First-principles data

Calculations on rhombohedral HfSeBr$_{2}$ (space group R3m) with LDA (remark: doubtful: it relaxed to a cell whose proportions differ from the given one's by over 8%) yield a m$_{e}$* of 1.39 m0.

With BLYP+D3, we obtain for orthorhombic ordered SrSe$_{0.25}$Te$_{0.75}$ (space group Cmmm) (uniaxial [100] strain of +2.4%, laterally clamped) (remark: doubtful) a m$_{e}$* of 0.34 m0.

With PBEsol+SOC, we obtain for trigonal Y$_{2}$STeH$_{2}$ (space group P$\bar{3}$m1) a m$_{e}$* of 0.26 m0.

Calculations on hexagonal cadmium telluride ((10$\bar{1}$0) in-plane biaxial strain of +1.6%) with GLLB-SC yield a m$_{e}$* of 0.08 m0. Experiment gives unstrained CdTe (zincblende, F-43m) an electron mass of 0.11 m_e (300 K).

Calculations on monoclinic ordered W$_{0.25}$Mo$_{0.75}$S$_{1.75}$Te$_{0.25}$ (space group Pm) with rev-vdW-DF2 (remark: doubtful) yield a m$_{e}$* of 0.67 m0.

Calculations on monoclinic ordered In$_{0.125}$Ga$_{0.625}$Al$_{0.25}$As (space group C2) (pressurized to 4.5 GPa) with r2SCAN yield a m$_{e}$* of 0.12 m0.

With r2SCAN, we obtain for orthorhombic SrB$_{2}$S$_{4}$ (space group Cccm) a m$_{e}$* of 0.61 m0.

With PBEsol+U, we obtain for cubic cesium hexafluoroscandate (Cs$_{3}$ScF$_{6}$) (space group Fm$\bar{3}$m) a m$_{e}$* of 0.46 m0.

Calculations on cubic SrTiO3 (space group Pm-3m) with PBEsol yield a m$_{e}$* of 0.54 m0. Experiment gives SrTiO3 (Pm-3m) an electron mass of 1.8 mₑ (roughly, a density-of-states mass, at light doping, below 9 K, from the electronic specific heat, on Nb-doped single crystals).

With HSE06, we obtain for Rb2SrCdSb2 (space group P-4m2) a m$_{e}$* of 0.13 m0.

Calculations on monoclinic GeH$_{3}$BCl$_{5}$NSi (space group P2$_{1}$/m) with rVV10 yield a m$_{e}$* of 2.30 m0.

With r2SCAN, we obtain for rhombohedral Li$_{2}$SiSeO$_{6}$ (space group R3) a m$_{e}$* of 0.92 m0.

With optB88-vdW, we obtain for LaCuO3 (space group Ama2) a m$_{e}$* of 2.70 m0.

With PBEsol, we obtain for K4WO5 (space group I4) a m$_{e}$* of 0.72 m0.

Calculations on Na4K2I5Cl (space group C2/m) (+3.6% shear strain between [010] and [001]) with WC yield a m$_{e}$* of 0.32 m0.

Calculations on monoclinic MgCd$_{3}$Zn$_{2}$Se$_{6}$ (space group Cm) ((001) in-plane biaxial strain of -1%) with PBEsol yield a m$_{e}$* of 0.09 m0.

With rev-vdW-DF2, we obtain for Hf2Sn3Se10 (space group P-3m1) a m$_{e}$* of 0.38 m0.

Calculations on monoclinic LaYTa$_{2}$O$_{8}$ (space group C2) ((001) in-plane biaxial strain of +2%) with PBEsol (remark: doubtful) yield a m$_{e}$* of 1.31 m0.

With r2SCAN, we obtain for SnBi4S7 (space group Cm) (-3% uniaxial strain along [100]) a m$_{e}$* of 0.24 m0.

With LDA, we obtain for Na4HgP2 (space group R-3m) (+1.5% uniaxial strain along [0001], other dimensions held) a m$_{e}$* of 0.20 m0.

With r²SCAN+rVV10, we obtain for monoclinic C$_{8}$H$_{18}$N$_{2}$Se$_{4}$ (space group C2/m) a m$_{e}$* of 1.44 m0.

With HSE06, we obtain for KRb5Ag2Br4 (space group C2/m) (-0.75% uniaxial strain along [100]) a m$_{e}$* of 0.62 m0.

Calculations on monoclinic Rb$_{2}$AgTlF$_{6}$ (space group C2/m) (uniaxial [100] strain of +2%) with PBEsol yield a m$_{e}$* of 0.51 m0.

Calculations on monoclinic C$_{2}$HgN$_{2}$O$_{2}$ (space group C2/m) with HSE06+D3 (remark: doubtful) yield a m$_{e}$* of 2.29 m0.

With HSE06+D3(BJ), we obtain for monoclinic carbon tetrabromide (pressurized to 4 GPa) a m$_{e}$* of 1.56 m0.

With r²SCAN+D3(BJ), we obtain for monoclinic C$_{10}$H$_{12}$N$_{2}$ (space group P2$_{1}$/c) (pressurized to 1.5 GPa) a m$_{e}$* of 1.25 m0.

With r2SCAN, we obtain for monoclinic Ga$_{2}$AlPS$_{3}$ (space group Cm) a m$_{e}$* of 0.31 m0.

Calculations on trigonal SrRuTeO$_{6}$ (space group P$\bar{3}$1c) with r2SCAN (remark: doubtful) yield a m$_{e}$* of 4.36 m0.

With PBEsol, we obtain for Mg8SeTe7 (space group Fmm2) (-1.5% biaxial strain in the (100) plane) a m$_{e}$* of 0.18 m0.

Calculations on trigonal SrCa$_{2}$Te$_{3}$ (space group P$\bar{3}$m1) with SCAN yield a m$_{e}$* of 0.36 m0.

With PBEsol, we obtain for 2H-copper aluminum oxide (uniaxial [11$\bar{2}$0] strain of +2.4%) a m$_{e}$* of 0.67 m0.

Calculations on trigonal MgHfF$_{6}$ (space group P$\bar{3}$1c) with MVS (remark: doubtful) yield a m$_{e}$* of 4.73 m0.